{"formula": "trigonal cadmium zinc telluride (CdZn₂Te₃)", "sg": "P3m1", "case": "(112̄0)-oriented surface, 4.5 Å slab", "xc": "DFT-PBEsol", "remark": "doubtful: it includes the strain energy of another functional's geometry", "surface energy per unit area [J m-2]": 0.32}
{"formula": "Mg2SiGeO6", "sg": "Cm", "xc": "DFT-PBE", "⟨dNN⟩ for Si [Å]": 1.642, "⟨dNN⟩ for Ge [Å]": 1.740}
{"formula": "CuPt-ordered In₀.₅Ga₀.₅As", "sg": "R3m", "case": "(112̄0)-oriented surface, 8.3 Å slab", "xc": "PBE+D3(BJ)", "valence band maximum below the vacuum level [eV]": 4.93}
{"formula": "orthorhombic Ni₈As₆BiSb", "sg": "Fmm2", "xc": "SevenNet-l3i5 (machine-learned potential)", "cell volume per atom [A^3/atom]": 15.6}
{"formula": "ordered MoSe₀.₅S₁.₅", "case": "isolated sheet", "xc": "HSE03", "conduction band minimum below the vacuum level [eV]": 4.12}
{"formula": "orthorhombic indium gallium arsenide (InGa₂As₃)", "sg": "Imm2", "case": "(100)-oriented surface, 6.1 Å slab", "xc": "DFT-PBE", "conduction band minimum below the vacuum level [eV]": 4.52}
{"formula": "rhombohedral ordered PbS₀.₅Se₀.₅", "sg": "R3̄m", "measured": "PbS0.5Se0.5 (alloy, Fm-3m): band gap = 0.33 eV (300 K)", "xc": "PBE0@PBE", "calculated VBM–CBM gap [eV]": 1.37}
{"formula": "BiSbSe₂Te", "case": "isolated sheet", "xc": "DFT-PBE", "remark": "doubtful: the cell and its end members may not have kept one structure", "mixing energy relative to isostructural Bi₂Se₂Te and Sb₂Se₂Te sheets [meV per atom]": -1.316}
{"formula": "trigonal indium gallium nitride (In₅GaN₆)", "sg": "P31m", "xc": "DFT-r2SCAN", "lattice constant a [Å]": 6.044, "lattice constant c [Å]": 5.633}
{"formula": "hexagonal Mg₂Sn intermetallic", "sg": "P6̄2m", "measured": "Mg2Sn (Fm-3m): volume = 25.80 Å³/atom (diffraction)", "xc": "DFT (LDA)", "cell volume per atom [A^3/atom]": 22.3}
{"formula": "orthorhombic titanium silicide (TiSi)", "sg": "Cmmm", "case": "Ge_Si defect, dopant: Ge, 12.5%", "xc": "DFT-PBE", "lattice constant a [Å]": 3.654, "b [Å]": 4.247, "lattice constant c [Å]": 3.815, "average distance from the dopant site to its 12 nearest neighbors [Å]": 2.790, "volume change per atom [%]": 1.379}
{"formula": "PdNiGeSi", "case": "(100) slab, thickness: approx. 8 Å, indexing: ordered cell, substitution: Pt for outermost Ge", "xc": "DFT-r2SCAN", "electronic density of states near the Fermi level (within about 0.2 eV) [states/eV per atom]": 0.500}
{"formula": "keatite (SiO₂)", "sg": "P4₃2₁2", "case": "(001)-oriented surface, 9.1 Å slab", "measured": "SiO2 (phase not stated): electron affinity = 0.9 eV", "xc": "PBE0@PBE", "conduction band minimum below the vacuum level [eV]": 3.78}
{"formula": "CuPt-ordered InGaSb2", "sg": "R3m", "case": "(11-20) surface, 8.9 Å film", "xc": "PET-OMat-S (machine-learned potential)", "surface energy per unit area [J m-2]": 0.36}
{"formula": "CrRuCuIn", "sg": "P4mm", "xc": "DFT-PBEsol", "remark": "not the ground state", "electronic density of states near the Fermi level (within about 0.2 eV) [states/eV per atom]": 1.110, "avg. Fermi velocity vF [10⁵ m/s]": 2.173, "spin polarization near the Fermi level [%]": 48.73, "maximum local spin moment [μ_B]": 2.950}
{"formula": "cubic perovskite KNiF₃", "case": "Ba_K defect, 1 of 6 replaced", "xc": "DFT-PBEsol", "lattice constant a [Å]": 4.017, "average distance from the dopant site to its 12 nearest neighbors [Å]": 2.792, "volume change per atom [%]": 3.125}